{"compound": "diamond cubic Si", "space_group": "Fd-3m", "method": "GFN1-xTB (tight binding)", "remark": "without LO-TO splitting", "highest-frequency Γ mode without LO–TO splitting [cm-1]": 440, "measured": "highest zone-centre phonon 520 cm⁻¹ (diamond cubic, single crystal, micro-Raman)"}
{"compound": "SrPt₃O₆", "space_group": "Cmmm, No. 65", "method": "LAK", "remark": "doubtful: it includes the strain energy of another functional's geometry", "formation energy from the elements [eV per atom]": -1.30}